DFT results

Calculations on body-centered tetragonal In with PBEsol yield a resistivity–mean free path product in the basal plane of 6.687 10⁻¹⁶ Ω m² and a c-axis resistivity–mean free path product of 7.515 10⁻¹⁶ Ω m².
Calculations on B3As2Bi in P3m1, #156 with optB86b-vdW yield a mean atomic volume of 16.1 Å^3/atom.
Experimentally, YPtSb (F-43m) at ambient pressure has a band gap of 0.16 eV (high-temperature resistivity). Calculations on half-Heusler YPtSb (pressurized to 1.5 GPa) with rSCAN yield a theoretical energy gap of 0.56 eV.
Calculations on NiBiSe in P213 with LDA yield a DOS within ~0.4 eV of EF of 0.465 states/eV per atom.